Crystal & Symmetry & System & Theory & Result & observed \\
\hline
V$_{3}$Si$_{2}$N$_{6}$ & R3m, rhombohedral & - & r2SCAN meta-GGA & bulk modulus 119 GPa & - \\
boron oxide & Imm2, orthorhombic & - & r2SCAN meta-GGA & bulk modulus 156 GPa & B2O3 (amorphous): bulk modulus = 12.1 GPa (293 K) \\
Be$_{11}$Zn$_{2}$S$_{12}$ & C2, monoclinic & - & r2SCAN meta-GGA & Debye mean of the sound speeds 4.72 km/s; highest sound speed in any direction 8.54 km/s; lowest sound speed in any direction 3.79 km/s; acoustic impedance of a polycrystal 19.7 MRayl; least lattice thermal conductivity at 300 K by Cahill's model 1.17 W/(m K) & - \\
K15NaNi8O16 & Cm & - & r2SCAN+U & bulk modulus 35 GPa & - \\
La3InO6 & Cmc21 & - & HSE06 hybrid DFT & energy of formation -3.04 eV/atom & - \\
magnetite (iron(II,III) oxide) & Fd$\bar{3}$m, cubic & - & r2SCAN meta-GGA & volume 10.4 Å³/atom & volume = 10.56 Å³/atom (diffraction) \\
ReRb$_{3}$O$_{5}$ & P2$_{1}$, monoclinic & - & r2SCAN0 & net moment 0.00 μB/atom & - \\
MoTe$_{3}$O$_{9}$ & P2$_{1}$, monoclinic & - & r2SCAN+rVV10 & net moment 0.00 μB/atom & - \\
Y3SnN4 & Pm-3m & - & r2SCAN meta-GGA & volume 14.5 Å³/atom & - \\
Hg5Se4S & R3m & - & r2SCAN+rVV10 & shear modulus 12 GPa; Young's modulus 35 GPa & - \\
(01$\bar{1}$8) Sc$_{5}$As$_{3}$Te$_{2}$ surface & R$\bar{3}$m, rhombohedral & - & r2SCAN meta-GGA & work function 2.97 eV & - \\
PtIr$_{2}$ & Pnma, orthorhombic & - & HSE06 hybrid DFT & net moment 0.00 μB/atom & - \\
Al$_{2}$AcN$_{3}$ & Cmc2$_{1}$, orthorhombic & - & r2SCAN, of the electrons alone, at long wavelengths & birefringence 0.120; refractive index 2.383 & - \\
(103) Ga$_{2}$ZnGeP$_{4}$ surface & I$\bar{4}$2m, tetragonal & - & r2SCAN meta-GGA & surface energy 0.98 J/m2 & - \\
silver zinc tin sulfide & Pmn2$_{1}$, orthorhombic & - & HSE06 hybrid DFT & theoretical band gap 1.50 eV & - \\
FeB$_{2}$P$_{3}$O$_{12}$ & C2, monoclinic & temperature: 300 & Boltzmann equation in the hybrid HSE06 & mean width of the phonons, as a share of their frequency, at 300 K by the Boltzmann equation in HSE06 1.72 %; share of the lattice thermal conductivity that is tunnelling between modes at 300 K by the Boltzmann equation in HSE06 9.11 % & - \\
ZnMg$_{3}$K$_{4}$As$_{4}$ & P$\bar{4}$2m, tetragonal & temperature: 300 & Boltzmann equation in r2SCAN & mean lattice thermal conductivity at 300 K by the Boltzmann equation in r2SCAN 2.73 W/(m K); lattice thermal conductivity in r2SCAN at 300 K in the worst direction 1.28 W/(m K); ratio of the lattice thermal conductivity in r2SCAN at 300 K in the best direction to that in the worst 2.7; mean width of the phonons, as a share of their frequency, in r2SCAN at 300 K 1.5 %; share of the lattice thermal conductivity that is tunnelling between modes at 300 K by the Boltzmann equation in r2SCAN 6.28 % & - \\
(01$\bar{1}$5) Ba$_{4}$O$_{3}$ surface & R$\bar{3}$m, rhombohedral & - & r2SCAN+rVV10 & surface energy 0.44 J/m2 & - \\
SnGa$_{4}$Sb$_{2}$Se & I$\bar{4}$2m, tetragonal & - & r2SCAN+rVV10 & lattice thermal conductivity along a at 300 K by the Boltzmann equation in r2SCAN 11.65 W/(m K); lattice thermal conductivity along b at 300 K by the Boltzmann equation in r2SCAN 11.65 W/(m K); lattice thermal conductivity along c at 300 K by the Boltzmann equation in r2SCAN 9.62 W/(m K); free path beyond which half of the heat is carried at 300 K by the Boltzmann equation in r2SCAN 152.2 nm; mean lattice thermal conductivity with one isotope of each element at 300 K by the Boltzmann equation in r2SCAN 11.17 W/(m K); share of the heat-carrying phonons' scattering that is by four-phonon collisions at 300 K by the Boltzmann equation in r2SCAN 12.8 % & - \\
K3NaTa4O12 & Im-3m & temperature: 300, grain: 20 & r2SCAN meta-GGA & lattice thermal conductivity along c at 300 K by the Boltzmann equation in r2SCAN 6.53 W/(m K) & - \\
cubic indium phosphide & F$\bar{4}$3m, cubic & temperature: 300, grain: 20 & Boltzmann equation in r2SCAN+rVV10 & mean lattice thermal conductivity at 300 K by the Boltzmann equation in r2SCAN 70.12 W/(m K); lattice thermal conductivity in its worst direction at 300 K by the Boltzmann equation in r2SCAN 70.12 W/(m K); ratio of the best direction's lattice thermal conductivity to the worst's at 300 K by the Boltzmann equation in r2SCAN 1.00; mean width of the phonons, as a share of their frequency, at 300 K by the Boltzmann equation in r2SCAN 0.30 %; share of the lattice thermal conductivity that is tunnelling between modes at 300 K by the Boltzmann equation in r2SCAN 0.00 %; mean lattice thermal conductivity in r2SCAN with dispersion forces at 300 K in grains of 20 nm 5.47 W/(m K) & thermal conductivity = 68 W/(m K) (zincblende, 298 K) \\
AlCsSe$_{2}$ & C2/c, monoclinic & - & r2SCAN meta-GGA & density 3.79 g/cm³; energy above competing phases -109 meV/atom; cohesive energy 3.73 eV/atom & - \\
MoScC$_{2}$ & P6$_{3}$/mmc, hexagonal & - & anisotropic Eliashberg theory in r2SCAN & superconducting temperature by anisotropic Eliashberg theory in r2SCAN 48.9 K & - \\
yttrium scandate & P6$_{3}$cm, hexagonal & - & an optimally tuned hybrid (PBE-based) & tuned share of exact exchange at short range 27.5 %; spread of the Wannier function that it's tuned on 1.20 Å² & - \\